r2SCAN meta-GGA gives Pb$_2$CdBeTe$_4$ (No. 156) a calculated min. direct gap of 1.131 eV.
WC predicts that NaCuSe (No. 67) (-1% equibiaxial strain in (001)) has a calculated min. direct gap of 1.956 eV.
HSE06 hybrid DFT gives zinc monosulfide (No. 87) a calculated min. direct gap of 3.295 eV. In the lab, ZnS (zincblende, F-43m) shows a band gap of 3.66 eV (300 K, direct).
GW (G0W0@r2SCAN) gives Rb$_2$AsSnH (No. 11) a calculated min. direct gap of 1.504 eV.
DFT (PBEsol) predicts that LaPtSbO$_6$ (No. 149) (-0.8% equibiaxial strain in (10$\bar{1}$0)) has a calculated min. direct gap of 2.460 eV.
EV93 gives AgNCO (No. 63) (P = 6 GPa) a calculated min. direct gap of 2.238 eV.
HSE06+D3(BJ) gives C$_6$H$_2$I$_4$ (No. 14) a calculated min. direct gap of 3.523 eV and a hole effective mass (harmonic mean over directions) of 1.314 m_0.
DD-r2SCANH predicts that C6H10O3 (P32) has a calculated min. direct gap of 9.005 eV.
HSE06+D3(BJ) predicts that C14H16N2S6 (P-1) (at 4 GPa) has a calculated min. direct gap of 1.809 eV.
DD-r2SCANH predicts that potassium metatantalate (No. 65) has a calculated min. direct gap of 4.986 eV. Experimentally, KTaO3 (Pm-3m) has a smallest direct gap of 4.15 eV (295 K, spectroscopic ellipsometry).
GW (G0W0@HSE06) gives Fe$_3$AlInSi$_3$ (No. 2) a calculated min. direct gap of 1.179 eV.
DD-r2SCANH gives Y$_2$C$_3$N$_6$ (No. 12) (+2.4% equibiaxial strain in (001)) a calculated min. direct gap of 4.605 eV.